PBE+D3(BJ) predicts that trigonal MoS₂Se₂W (space group P3m1) (remark: without LO-TO splitting) has a highest zone-center phonon of 437 cm-1. PET-OMAD-S (machine-learned potential) predicts that CrB-type HfPt has a volume of 18 Å³/atom. As measured, HfPt (Pm-3m) has a volume of 16.85 Å³/atom (diffraction). LAK gives cubic GaNi₂Ru (space group Fm-3m) a density of states within about 0.2 eV of the Fermi level of 0.669 states/eV per atom, a mean Fermi velocity of 4.230 10⁵ m/s, a spin polarisation near the Fermi level of -44.07 % and a largest spin moment on one atom of 1.794 μB. PBE+D3(BJ) gives trigonal NbSe₈Ta₂W (space group P3m1) (6 GPa) a volume of 19 Å³/atom. GFN1-xTB (tight binding) predicts that orthorhombic Al₄GaP₅ (space group Imm2) has a volume of 22 Å³/atom. optB88-vdW gives VBrCl (space group Cm) (remark: doubtful: it includes the strain energy of another functional's geometry) a formation energy of -1.5 eV/atom. MACE-MPA-0 (machine-learned potential) predicts that rhombohedral Ga₃InO₆ (space group R3) has a shear modulus (Hill average) of 75.04 GPa, a Young's modulus (Hill average) of 197.4 GPa, an elastic constant C11 of 313.7 GPa, an elastic constant C12 of 152.0 GPa, an elastic constant C13 of 105.6 GPa and an elastic constant C33 of 264.7 GPa. PET-OMat-S (machine-learned potential) predicts that monoclinic B₂CoFe (space group P2₁/m) (uniaxial strain ε = +0.75% along [010]) has a volume of 8 Å³/atom. GW (G₀W₀@PBE) predicts that GaAlBN3 (space group P3m1) has a theoretical band gap of 4.1 eV. DFT-PBE gives hexagonal BeGa (space group P-6m2) (8 GPa) a density of states within about 0.2 eV of the Fermi level of 0.322 states/eV per atom. MACE-MPA-0 (machine-learned potential) predicts that orthorhombic HfSi₄TiV₂ (space group Pmm2) (10 GPa) has a volume of 13 Å³/atom. HSEsol gives trigonal CIn₂O (space group P3m1) a theoretical band gap of 0.0 eV. DFT-PBEsol predicts that orthorhombic C₄ErTi (space group Pmmm) has a density of 7.885 g/cm³, a mean distance to the nearest neighbour of 1.838 Å, a lattice constant a of 2.643 Å, a lattice constant b of 3.434 Å, a lattice constant c of 6.105 Å and a mean distance from the Ti site to its 12 nearest neighbours of 2.296 Å. HSEsol predicts that Al2Se2Te (space group R-3m) has a theoretical band gap of 0.0 eV. MACE-MPA-0 (machine-learned potential) gives Pt5AgCu3Al3 (space group P2/m) (-2% biaxial strain in the (100) plane) an energy relative to the unstrained cell of 10.37 meV/atom and a mean in-plane stress, positive in tension of -5.882 GPa. DFT-PBEsol gives α-Sn (space group Fd-3m) a density of states within about 0.2 eV of the Fermi level of 0.064 states/eV per atom, a shear modulus (Hill average) of 22.01 GPa, a Young's modulus (Hill average) of 56.32 GPa, an elastic constant C11 of 63.30 GPa, an elastic constant C12 of 32.14 GPa and an elastic constant C44 of 27.76 GPa. When Sn (Fd-3m) is measured, the C11 is 69.1 GPa (α (diamond cubic)), the C12 is 29.3 GPa (gray tin) and the C44 is 36.2 GPa (semiconducting form). When Sn (I41/amd) is measured, the shear modulus is 21 GPa and the Young's modulus is 55 GPa (298 K).